Q: What does DFT-HSE06 give for Nb6AlGa (Pm-3) (remark: doubtful: it includes the strain energy of another functional's geometry)?
A: The enthalpy of formation is -0.24 eV per atom.

Task: estimate the WC result for Ga2AgPSe2 (I-4m2) ((001) biaxial strain, ε = -0.5%).
Answer: computed minimum direct band gap 0.342 eV

Task: estimate the DFT-r2SCAN result for Ba2Pd2SeS3 (C2) (remark: doubtful).
Answer: harmonic average of the effective mass of holes over crystal directions 1.221 m0

Task: estimate the N12 result for InCu2TlCl6 (R-3) (remark: doubtful).
Answer: harmonic average of the effective mass of holes over crystal directions 5.634 m0

Task: estimate the DFT-HSE06 result for CaSO3 (P2_1/c).
Answer: computed band gap Eg 6.50 eV

Q: What does rSCAN give for Al6NP4As (P3m1) (under an applied pressure of 4 GPa)?
A: The volume is 18.4 Å³ per atom.

Task: estimate the GAM result for Yb3InC (Pm-3m) (-0.5% uniaxial strain along [111]).
Answer: N(E) within ~0.2 eV of EF 1.481 states/eV per atom, strain-induced change in total energy 0.167 meV atom⁻¹ and applied uniaxial stress (σ > 0 for tension) -0.262 GPa

Q: What does DFT-PBEsol give for 15R-ZnS (R3m) (+2.25% shear strain between [1-100] and [11-20])?
A: The computed band gap Eg is 2.09 eV.
When unstrained ZnS (β (cubic)) is measured, the band gap is 3.6 eV (direct).

Q: What does SevenNet-0 (machine-learned potential) give for HfSiC2 (R3m)?
A: The enthalpy of formation is -0.19 eV per atom.

Q: What does HSE06+D3(BJ) give for Sn3S2Te4 (P3m1) (remark: doubtful: it includes the strain energy of another functional's geometry)?
A: The enthalpy of formation is -0.20 eV per atom.

Q: What does PBEsol+DMFT give for V2Hf3C3N2 (I4/mmm) (lattice parameters set to Hf3Nb2C3N2 values)?
A: The largest long-lived d-shell local moment in the paramagnetic state is 0.354 μ_B, the max. d-shell μ_inst is 1.819 μ_B and the quasiparticle mass renormalization is 1.298.

Task: estimate the HSE12s result for Sn5STe4 (Imm2) (at 2 GPa).
Answer: computed band gap Eg 0.00 eV

Q: What does GAM give for Cu4CdCaO6 (Pmm2) (lattice parameters set to SrCaCu4O6 values)?
A: The N(E) within ~0.4 eV of EF is 0.333 states/eV per atom.

Q: What does r²SCAN+D3(BJ) give for 1T-PtSe2 (+0.5% [11-20] uniaxial strain)?
A: The computed band gap Eg is 0.00 eV.
When PtSe2 (1T, P-3m1) is measured, the band gap is 0.62 eV (film, bilayer, scanning tunneling spectroscopy).

Task: estimate the DFT-HSE06 result for VNbO4 (P21/m) (+6.75% shear strain between [001] and [100]).
Answer: magnetic moment 0.33 μB/atom

Q: What does DFT-r2SCAN give for PbB2SnO6 (R-3)?
A: The B0 is 122 GPa.

Task: estimate the HLE17 result for VMoSi (Pnma).
Answer: N(E) within ~0.4 eV of EF 0.885 states/eV per atom

Task: estimate the HSE06+D3(BJ) result for NbS2 (P6_3/mmc) (starting from the P63/mmc structure).
Answer: B0 64 GPa
Experimentally, NbS2 (3-layer polytype, R3m) has a bulk modulus of 57 GPa (powder X-ray diffraction in a diamond anvil cell to 14 GPa).

Q: What does EAM (force field) give for Ag4Pd4Mg (I4/mmm) (ε_biax = +3% in the (110) plane, all other strains zero)?
A: The strain-induced change in total energy is 19.49 meV atom⁻¹ and the average in-plane normal stress (+ tensile, − compressive) is 5.821 GPa.

Q: What does PET-OMAD-S (machine-learned potential) give for Ga2CuTe4 (I-42m) (starting space group Fmm2)?
A: The enthalpy of formation is -0.21 eV per atom.

Q: What does DFT (LDA) give for C7H5Cl2NO2 (P-1) (remark: doubtful: it includes the strain energy of another functional's geometry)?
A: The enthalpy of formation is -0.32 eV per atom.

Task: estimate the DFT-HSE06 result for Ti2CSn (Ama2).
Answer: N(E) within ~0.2 eV of EF 0.472 states/eV per atom

Task: estimate the r²SCAN+D3(BJ) result for C10H8As3O6V (C2).
Answer: volume 12.9 Å³ per atom

Task: estimate the DFT-HSE06 result for HfIn2MgO6 (R-3).
Answer: computed minimum direct band gap 4.325 eV and harmonic average of the effective mass of holes over crystal directions 1.583 m0